Computed values

* PtPdSi (No. 38), under biaxial strain of -0.8% in the (001) plane: PET-MAD-S 1.6 (machine-learned potential) V/N 14 Å^3/atom
* Ca3Au8 (No. 229): MACE-MPA-0 (machine-learned potential) V/N 23 Å^3/atom
* Ag2PdSn (F-43m): PBEsol V/N 17 Å^3/atom
* SiGe (No. 156): GFN1-xTB (tight binding) V/N 23 Å^3/atom
* InGaP2 (No. 8), external pressure of 0.5 GPa: PET-OMAD-S (machine-learned potential) V/N 22 Å^3/atom
* MgZn2O3 (No. 9): PBE V/N 12 Å^3/atom
* MnFe5Sn2Ge2 (No. 8): PBE V/N 15 Å^3/atom
* CSiO4 (F-43m): PBE V/N 14 Å^3/atom
* TaNb2WO8 (No. 35): r2SCAN V/N 12 Å^3/atom
* silicon(IV) oxide (SiO2) (No. 5), under biaxial strain of +0.75% in the (001) plane: BKS (force field) V/N 18 Å^3/atom [experiment: unstrained SiO2 (P3221): volume = 12.54 Å³/atom (diffraction)]
* GaAl2P3 (No. 63): PET-OMat-S (machine-learned potential) V/N 20 Å^3/atom
* w-boron nitride, under biaxial strain of +3% in the (0001) plane: PET-MAD-S 1.6 (machine-learned potential) V/N 6 Å^3/atom [experiment: unstrained BN (F-43m): volume = 5.91 Å³/atom (diffraction)]
* Ga5AlN3Sb3 (No. 6), under biaxial strain of +1% in the (010) plane: MACE-MPA-0 (machine-learned potential) V/N 23 Å^3/atom
* SnGeN2 (No. 46), under biaxial strain of +0.5% in the (001) plane: PBE V/N 14 Å^3/atom
* InAu7O4 (No. 12): PBE V/N 19 Å^3/atom
* PtSeTe (No. 156): MACE-MPA-0 (machine-learned potential) (remark: doubtful: it relaxed to a cell whose proportions differ from the given one's by over 8%) V/N 24 Å^3/atom
* GaAlP2 (No. 156): r2SCAN V/N 20 Å^3/atom
* AlCl3 (C2/m), +1% biaxial strain in the (001) plane: PBE+D3(BJ) V/N 23 Å^3/atom [experiment: unstrained AlCl3 (C2/m): volume = 22.09 Å³/atom (diffraction)]
* 4H-ZnS (P63mc), -1.5% biaxial strain in the (0001) plane: CHGNet 0.3.0+D3(BJ) (machine-learned potential) V/N 19 Å^3/atom [experiment: unstrained ZnS (4-layer polytype, P63mc): volume = 19.81 Å³/atom (diffraction)]
* cubic perovskite SnHfO3, external pressure of 3 GPa: PBE V/N 14 Å^3/atom
* Hf2MoTi2N5 (No. 44): MACE-MPA-0 (machine-learned potential) V/N 11 Å^3/atom
* ScSb3SeTe5 (Pm): PET-OMat-S+D3(BJ) (machine-learned potential) V/N 30 Å^3/atom
* BaPbTi2O6 (No. 123), external pressure of 10 GPa: optB88-vdW V/N 12 Å^3/atom
* GeBi2S2Te2 (No. 119), external pressure of 2 GPa: LDA V/N 28 Å^3/atom